Calculated properties

| Compound | Symmetry | Case | Method | Remark | Result | expt. |
|---|---|---|---|---|---|---|
| ScYAlN₃ (112̄0) surface | P3m1 | 7.9-Å-thick slab | LDA | - | calculated Eg (direct) 0.900 eV | - |
| Al₃GaAs₄ | P4̄3m | point defect In_{Ga}, 1 out of 4 | PET-MAD-S 1.6+D3(BJ) (machine-learned potential) | - | substitution energy E_sub 0.21 eV | - |
| GaAlSb₂ | P3m1 | - | HSE06@PBE | - | calculated Eg (direct) 0.756 eV | - |
| Gd₂O₂Se | P3̄m1 | - | PBEsol | - | lattice constant a 3.852 Å; unit-cell parameter c 6.814 Å; calculated density 8.071 g/cm³; average distance from each atom to its closest neighbor 2.428 Å; shortest interatomic distance d_min 2.292 Å | a = 3.873, c = 6.854 Å (hexagonal La2O3 type) |
| lithium niobite (LiNbO₂) | - | - | r2SCAN | - | lattice constant a 2.903 Å; unit-cell parameter c 10.44 Å | a = 2.906, c = 10.447 Å (hexagonal, X-ray powder diffraction) |
| WMo₆ | C2/m | - | EAM (force field) | - | Voigt–Reuss–Hill shear modulus 128.9 GPa; modulus of elasticity (Hill average) 335.7 GPa; ν_VRH 0.302; longitudinal sound velocity vl (polycrystalline) 6.296 km s⁻¹; S-wave velocity of the polycrystalline material 3.351 km s⁻¹; Debye temperature from elastic wave velocities 445.2 K | - |
| ε-FeSi | P213 | Mn substituting for Fe, 25% Mn | r2SCAN | doubtful: the moment doesn't fit the electron count, so bands are partly filled on this k-mesh | total spin magnetic moment of the cell 5.139 Bohr magnetons; highest spin moment of any atom 2.391 Bohr magnetons | - |
| calcite (CaCO₃) | - | point defect Cu_{Ca}, x_Cu = 25% | PBEsol | - | total spin magnetic moment of the cell 1 Bohr magnetons; highest spin moment of any atom 0.611 Bohr magnetons | - |
| NaAgCo₂O₄ (010) surface | C2/m | 5.7-Å-thick slab | r2SCAN | - | ionisation energy 3.93 eV | - |
| CoNiAl₂ (010) surface | Pmc2₁ | 14.8-Å-thick slab | revPBE | - | electronic DOS in a window of about ±0.2 eV centered on the Fermi energy 0.586 states/eV per atom | - |
| r-BN | - | nanosheet, 5-layer | LDA | doubtful | ionisation energy 5.63 eV | - |
| KCu3S2 | C2/m | - | PBEsol | - | lattice constant a 14.37 Å; cell parameter along the b axis 3.828 Å; unit-cell parameter c 8.157 Å | a = 14.773, b = 3.946, c = 8.182 Å (single crystal, X-ray diffraction, on the paper's own axes) |